Within r2SCAN, CoPdNi2 (R3m) (+2.4% biaxial strain in the (0001) plane, other dimensions held) is found to have a density of states N(E) averaged over approximately EF ± 0.2 eV of 1.083 states/eV per atom, an average band velocity magnitude at EF of 3.132 10⁵ m/s, a spin polarisation of the electronic states near the Fermi level of -70.29 %, a largest atomic spin magnetic moment of 2.085 Bohr magnetons, an E_strained − E_unstrained of 20.03 meV/atom and a ⟨σ∥⟩ (tension positive) of 10.40 GPa.
Fe₃Ge (No. 223) was studied in HSE06, where its density of states N(E) averaged over approximately EF ± 0.2 eV equals 0.283 states/eV per atom, its spin polarisation of the electronic states near the Fermi level equals -49.54 % and its largest atomic spin magnetic moment equals 3.032 Bohr magnetons. As measured, Fe3Ge (Pm-3m) has an ordered moment of 2.2 μB (for Fe, by magnetisation measurements).
Within PBEsol, HfV3Ga2N2 (P3m1) is found to have a density of states N(E) averaged over approximately EF ± 0.2 eV of 0.697 states/eV per atom, a Voigt–Reuss–Hill shear modulus of 108.1 GPa, a polycrystalline Young's modulus (Hill) of 271.0 GPa, a second-order elastic constant C11 of 304.6 GPa, a second-order elastic constant C12 of 97.90 GPa and a second-order elastic constant C13 of 136.7 GPa.
Ti₂Ta₂N₃ (No. 139) was studied in HSE06, where its density of states N(E) averaged over approximately EF ± 0.2 eV equals 0.384 states/eV per atom, its Voigt–Reuss–Hill shear modulus equals 166.1 GPa, its polycrystalline Young's modulus (Hill) equals 421.1 GPa, its second-order elastic constant C11 equals 569.8 GPa, its second-order elastic constant C12 equals 143.3 GPa and its second-order elastic constant C13 equals 163.1 GPa.
Within PBEsol, Hf2ZrNbN4 (P-6m2) is found to have a density of states N(E) averaged over approximately EF ± 0.2 eV of 0.357 states/eV per atom, a Voigt–Reuss–Hill shear modulus of 164.6 GPa, a polycrystalline Young's modulus (Hill) of 414.6 GPa, a second-order elastic constant C11 of 533.2 GPa, a second-order elastic constant C12 of 156.5 GPa and a second-order elastic constant C13 of 164.6 GPa.
WCu4Al3 (I4/mmm) was studied in WC, where its density of states N(E) averaged over approximately EF ± 0.2 eV equals 0.314 states/eV per atom.
Zr3W (Pm-3n) was studied in LDA, where its density of states N(E) averaged over approximately EF ± 0.2 eV equals 1.330 states/eV per atom.
SrMg₃Pd₂ (No. 191) was studied in r2SCAN, where its density of states N(E) averaged over approximately EF ± 0.2 eV equals 0.408 states/eV per atom, its Drude ħω_p (rms average over x, y and z) equals 5.687 eV, its in-plane Drude plasma frequency equals 4.858 eV, its intraband plasma energy for polarisation parallel to the c axis equals 7.060 eV, its orientation-averaged ρλ product equals 12.83 10⁻¹⁶ Ω m² and its ab-plane ρ × λ equals 16.12 10⁻¹⁶ Ω m².
Mo (No. 229) (uniaxial [001] strain of +1.5%) was studied in HSE06, where its density of states N(E) averaged over approximately EF ± 0.2 eV equals 0.446 states/eV per atom and its average band velocity magnitude at EF equals 9.568 10⁵ m/s.
V6AlSn (Pm-3) was studied in PBEsol, where its density of states N(E) averaged over approximately EF ± 0.2 eV equals 1.727 states/eV per atom.
Sr₂Rh₃Al (No. 166) (at the lattice parameters of Ca₂Rh₃Al) was studied in PBEsol, where its density of states N(E) averaged over approximately EF ± 0.2 eV equals 0.409 states/eV per atom, its Drude ħω_p (rms average over x, y and z) equals 4.013 eV, its in-plane Drude plasma frequency equals 3.974 eV, its intraband plasma energy for polarisation parallel to the c axis equals 4.090 eV, its orientation-averaged ρλ product equals 16.75 10⁻¹⁶ Ω m² and its ab-plane ρ × λ equals 16.61 10⁻¹⁶ Ω m².
Mo3Pb (Pm-3n) was studied in WC, where its density of states N(E) averaged over approximately EF ± 0.2 eV equals 0.655 states/eV per atom.